Formula; Space group; Case; Theory; Remark; Result; experiment
InNiVBr6; P312, No. 149; -; GGA-PBEsol; not the ground state; "shear sound speed (polycrystalline) 1.530 km s⁻¹; θD from the mean sound velocity 167.7 K"; -
Ru3Al5; Pmm2, No. 25; -; GGA-PBEsol; without LO-TO splitting; highest Γ-point phonon frequency 431 cm^-1; -
ordered Cs1.5Li1.5As; R-3m, No. 166; -; GGA-PBEsol; without LO-TO splitting; highest Γ-point phonon frequency 484 cm^-1; -
ordered Cd0.25Zn0.75Se; R3m, No. 160; -; PET-OMat-S (machine-learned potential); -; V/N 25.1 Å³ per atom; -
In3Al2P4N; Imm2, No. 44; -; r2SCAN meta-GGA; -; V/N 21.0 Å³ per atom; -
RbKAuAs; P2_1/m, No. 11; -; DD-PBE0; -; computed smallest direct gap 1.774 eV; -
Li4SnSiS6; Cm, No. 8; -; r2SCAN meta-GGA; -; mean distance d_avg of the 4 nearest atoms from the Li site 2.456 angstrom; -
tungstenite (WS2); P6_3/mmc, No. 194; -; MACE-MPA-0+D3(BJ) (machine-learned potential); -; V/N 17.9 Å³ per atom; volume 17.68 Å³/atom (diffraction)
InLa2; I4/mmm, No. 139; -; HSE06 hybrid DFT; doubtful: it includes the strain energy of another functional's geometry; E_f -0.38 eV atom⁻¹; -
Fe7Co; R-3m; -; HISS; -; V/N 12.7 Å³ per atom; -
NiGaF6; R-3, No. 148; -; PBEsol+U; -; largest local spin magnetic moment μ_spin 2.342 μB; -
Ba2AgAuSb2; P-6m2, No. 187; -; PET-OMat-S (machine-learned potential); -; "C44 20.65 GPa; Poisson's ratio (Hill) 0.248; longitudinal sound speed in the polycrystalline material 3.187 km s⁻¹; shear sound speed (polycrystalline) 1.845 km s⁻¹; θD from the mean sound velocity 191.4 K"; -
Ag3SeO4F; P-43m; -; GGA-PBEsol; -; frequency of the lowest Γ-point optical mode (negative values denote imaginary frequencies) 31.90 cm^-1; -
ordered Sc0.75In0.25N; Cmmm, No. 65; -; DFT-LDA; -; V/N 11.3 Å³ per atom; -
Ga2AlTe3; C2/m, No. 12; [010] axis strained uniaxially by -2.4%; rVV10; -; "strain energy per atom 3.292 meV/atom; uniaxial stress (tension positive) -1.419 GPa"; -
YLaSi2; Amm2, No. 38; keeping the CaLaSi2 lattice; TM; -; "DOS near EF (about ±0.2 eV) 0.707 states/eV per atom; Fermi-surface average of vF 3.100 10⁵ m/s"; -